DFT results

orthorhombic As1 In3 P1 Sb1 in Imm2, #44, (010) surface plane, 8.9 Å thin film by HSE06 => electron affinity 3.80 eV
rock-salt ScN, (001) surface plane, 11.3 Å thin film by PBE0 => electron affinity 2.70 eV
monoclinic Ge2 S1 Te1 in Cm, #8, (010) surface plane, 8.1 Å thin film by optB88-vdW => electron affinity 4.24 eV
3R-WS2 in R3m, sheet, 5 layers by PBE+D3(BJ) (remark: doubtful) => electron affinity 4.22 eV
Pb3SSeTe in P3m1, (11-20) surface, 10.9 Å film by GGA-PBEsol => electron affinity 4.01 eV
orthorhombic CaCl2 in Pnnm, (001) surface, 10.3 Å film by HSE06 => electron affinity 1.47 eV
trigonal Al3 As2 Ga3 P1 Sb3 in P31m, #157, (101̄0) surface plane, 18.8 Å thin film by PBE+D3 => electron affinity 3.94 eV
Ga1 P1, (110) surface plane, 15.6 Å thin film by GGA-PBE => electron affinity 4.14 eV; vs experiment: electron affinity 3.74 eV ((110) face, photoemission ionisation energy less the band gap)
monoclinic Bi4 Ge1 Sn1 Te8 in C2/m, #12, 2D form, 2 monolayers by r2SCAN+rVV10 => electron affinity 4.30 eV
monoclinic Bi1 S3 Sb1 in P2₁/m, #11, 2D form, 2 monolayers by r²SCAN => electron affinity 5.11 eV
wurtzite ZnO in P63mc, (10-10) surface, 5.7 Å film by r²SCAN => electron affinity 4.39 eV; vs experiment: electron affinity 4.6 eV ((10-10) face)
Bi3SbSe2Te4 in Cm, (010) surface, 4.3 Å film by GGA-PBEsol => electron affinity 3.63 eV
rhombohedral O3 Rh2 in R3̄c, #167, (0001) surface plane, 6.9 Å thin film by optB88-vdW => electron affinity 4.79 eV
CdZnSe2 in P3m1, (11-20) surface, 8.3 Å film by HSE06@PBE => electron affinity 3.78 eV
Bi6 S1 Se2 Te6, 2D form by GGA-PBE => electron affinity 3.73 eV
R-Nb₂O₅, (100) surface plane, 12.9 Å thin film by GGA-PBEsol => electron affinity 4.33 eV; vs experiment: Nb2O5 (phase not stated): electron affinity 4.33 eV
orthorhombic Al1 Ga1 N2 in Pmn2₁, #31, (100) surface plane, 7.9 Å thin film by GGA-PBEsol => electron affinity 3.57 eV
orthorhombic Cd1 S1 Se1 Zn1 in Pmc2₁, #26, (010) surface plane, 7.0 Å thin film by GGA-PBEsol => electron affinity 4.01 eV
monoclinic Ba1 S1 Se1 in Cc, #9, (010) surface plane, 9.9 Å thin film by PBE+D3 => electron affinity 3.26 eV
Si, (110) surface plane, H-capped slab of thickness 9.6 Å by revTPSS => electron affinity 3.75 eV
rhombohedral Ag1 Bi1 P2 Se6 in R3̄, #148, 2D form, 1L by LDA (remark: doubtful) => electron affinity 4.37 eV
2H-SnS₂ in P3̄m1, #164, 2D form, 1L by r²SCAN => electron affinity 5.19 eV; vs experiment: SnS2 (P-3m1): electron affinity 4.16 eV (single crystal, 300 K, slight surface contamination, possible band bending, XPS and IPES)
wurtzite ZnSe, (101̄0) surface plane, 3.5 Å thin film by GGA-PBE => electron affinity 3.04 eV; vs experiment: ZnSe (F-43m): electron affinity 4.09 eV (approximate value)
Al2 H8 Mg1, cadmium-on-aluminum substitution in a sheet, 1 in every 8 substituted by GGA-PBE (remark: doubtful) => electron affinity 5.71 eV